With PBEsol+D3, we obtain for a 2D form of CuSO₄ (copper sulfate) (P2₁/m) (3 layers) (remark: not the ground state) a largest spin moment on one atom of 0.001 μB.

With vdW-DF-C09, we obtain for As_Se (site 3 of 10) in a sheet of hafnium tin platinum selenide Hf₂Sn₂PtSe₁₀ (5% As) a largest spin moment on one atom of 0.211 μB.

Calculations on the (101̄0) face of cesium lithium chromium bromide Cs₂LiCrBr₆ (P3̄m1) (12.9 Å film) with BLYP yield a largest spin moment on one atom of 2.864 μB.

Calculations on Li₂MnO₆Te (R3) with DFT (PBEsol) yield a largest spin moment on one atom of 2.456 μB.

With DFT-LDA, we obtain for the magnesium nickel oxide MgNi₂O₅ (C222₁) a largest spin moment on one atom of 0.740 μB.

With r2SCAN+rVV10, we obtain for MnBr₂ (manganese(II) bromide) (P6₃mc) a largest spin moment on one atom of 4.518 μB. As measured, MnBr2 (CdI2 type, P-3m1) has an ordered moment of 5 μB (for Mn).

Calculations on Mg₁₅PTe₁₆ (R3m) with DFT (PBEsol) yield a largest spin moment on one atom of 0.433 μB.

With r2SCAN meta-GGA, we obtain for Ge_N in C₂N₄Si (Pn3̄m) (1 in 16) (remark: doubtful) a largest spin moment on one atom of 0.105 μB.

Calculations on a sheet of MnCr2O8 (P-3) (1 layer) with r2SCAN+rVV10 yield a largest spin moment on one atom of 2.521 μB.

Calculations on the (010) face of Gd₂Si₂O₇ (gadolinium pyrosilicate) (P2₁/c) (5.5 Å film) with HSE06 hybrid DFT yield a largest spin moment on one atom of 6.903 μB.

Calculations on V4AlSe8 (F-43m) with HSE06 hybrid DFT yield a largest spin moment on one atom of 1.493 μB.

With rVV10, we obtain for IS₁₇Se₃₆ (C2) (remark: doubtful: the moment doesn't fit the electron count, so bands are partly filled on this k-mesh) a largest spin moment on one atom of 0.117 μB.

With r2SCAN meta-GGA, we obtain for N_O in SrZnO₂ (strontium zinc oxide) (R3̄m) (1 in 14) (remark: doubtful: two programs disagree under PBEsol) a largest spin moment on one atom of 0.602 μB.

Calculations on Ca3CoRhO6 (R-3c) with DFT (PBEsol) yield a largest spin moment on one atom of 2.698 μB. Experiment gives it an ordered moment of 3.7 μB (for Co, along c, ordered trigonal prismatic Co site, neutron diffraction).

Calculations on the sodium nickel vanadium fluoride Na₂NiVF₇ (Imma) with r2SCAN+rVV10 (remark: not the ground state) yield a largest spin moment on one atom of 1.750 μB.

With r2SCAN meta-GGA, we obtain for Nᵢ× in H₂KN (P2₁2₁2) (32-atom cell) (remark: doubtful: the result may have an error that comes from the set-up or the analysis) a largest spin moment on one atom of 0.171 μB.

Calculations on Ni3V2O8 (Cmce) with MS1 yield a largest spin moment on one atom of 1.648 μB. In experiments on it, the ordered moment is 2.4 μB (single crystal, for Ni, 0.1 K, single-crystal neutron diffraction).

With r2SCAN meta-GGA, we obtain for Sn_Nb (site 2 of 2) in GeMgNb₂O₈ (Cm) (1 in 8) (remark: doubtful: two programs disagree under PBEsol) a largest spin moment on one atom of 0.805 μB.

With HSE06 hybrid DFT, we obtain for the (100) face of Mg-Pt-Ni compound MgPt₂Ni (I4/mmm) (3.9 Å film) a largest spin moment on one atom of 1.271 μB.

Calculations on orthorhombic perovskite lanthanum manganite with r2SCAN meta-GGA yield a largest spin moment on one atom of 3.560 μB. Measurements on LaMnO3 (Pnma) find an ordered moment of 3.7 μB (for Mn).

With DFT-LDA, we obtain for the (112̄0) face of CsNiBr₃ (cesium nickel bromide) (P6₃/mmc) (14.8 Å film) a largest spin moment on one atom of 1.339 μB.

With HSE06 hybrid DFT, we obtain for a Cu3Au-type MnPt₃(311) slab (4.7 Å film) (remark: doubtful: the result may have an error that comes from the set-up or the analysis) a largest spin moment on one atom of 4.356 μB.

Calculations on the lithium osmium fluoride LiOsF₆ (R3̄) with WC yield a largest spin moment on one atom of 2.072 μB.

With r2SCAN meta-GGA, we obtain for a neutral Ge vacancy in Fe2Co3Ge (P-3m1) (36-atom cell) a largest spin moment on one atom of 3.078 μB.